monoclinic RbHgSbSe<sub>3</sub> (P2<sub>1</sub>/c) by DFT-HSE06 -> calculated E<sub>gap</sub> 1.79 eV [observed: optical gap = 1.7 eV (roughly, at an unstated temperature, by diffuse reflectance)]
trigonal CeCuGeH (P-3m1) by DFT-HSE06 -> calculated E<sub>gap</sub> 0.00 eV
AgAuS2 (C2/m) by vdW-DF3-opt2 -> calculated E<sub>gap</sub> 0.00 eV
monoclinic K<sub>2</sub>Ag<sub>2</sub>SnSe<sub>4</sub> (P2/c) by DFT-HSE06 -> calculated E<sub>gap</sub> 1.79 eV [observed: K2Ag2SnSe4 (monoclinic): band gap = 1.8 eV (single crystal)]
triclinic Sc<sub>17</sub>NbMo<sub>3</sub>O<sub>36</sub> (P1) by DFT-HSE06 -> calculated E<sub>gap</sub> 1.68 eV
BaMg26Se27 (Fm-3m) by r2SCANh -> calculated E<sub>gap</sub> 3.12 eV
monoclinic Tl<sub>2</sub>HgBr<sub>8</sub> (C2/m) by DFT-HSE06 -> calculated E<sub>gap</sub> 1.81 eV
CrNi9Ge2 (P4/mmm) by DFT-r2SCAN -> calculated E<sub>gap</sub> 0.00 eV
monoclinic Zr<sub>30</sub>Nb<sub>6</sub>C<sub>30</sub>N (P2/m), NSP calculation by DFT-r2SCAN -> calculated E<sub>gap</sub> 0.00 eV
monoclinic Ti(SeO<sub>3</sub>)<sub>2</sub> (P2<sub>1</sub>/c) by DFT-HSE06 -> calculated E<sub>gap</sub> 4.03 eV
cubic BAs (F-43m) by DFT-HSE06 -> calculated E<sub>gap</sub> 1.83 eV [observed: band gap = 1.82 eV (zincblende)]
NiV15Si8O56 (R3) by HSEsol -> calculated E<sub>gap</sub> 2.12 eV